{"formula": "tetragonal K₅Cd₂As₃", "sg": "I4/mmm", "xc": "hybrid DFT (HSE06)", "computed energy gap [eV]": 0.2}
{"formula": "trigonal ordered Mg₀.₂₅Zn₀.₇₅O", "sg": "P3m1", "case": "+3% strain applied along the [0001] axis", "lab value": "Mg0.25Zn0.75O (alloy, P63mc): band gap = 3.83 eV (film, optical absorption)", "xc": "GW (G0W0 from PBEsol)", "computed energy gap [eV]": 2.4}
{"formula": "ordered SnS₁.₂₅Se₀.₇₅", "case": "isolated sheet", "xc": "DFT-PBE", "computed energy gap [eV]": 1.0}
{"formula": "GaAl3O6", "sg": "R-3", "lab value": "GaAl3O6 (alloy, R-3c): band gap = 7.88 eV (film, XPS energy-loss onset)", "xc": "GW (G0W0 from PBE)", "computed energy gap [eV]": 7.3}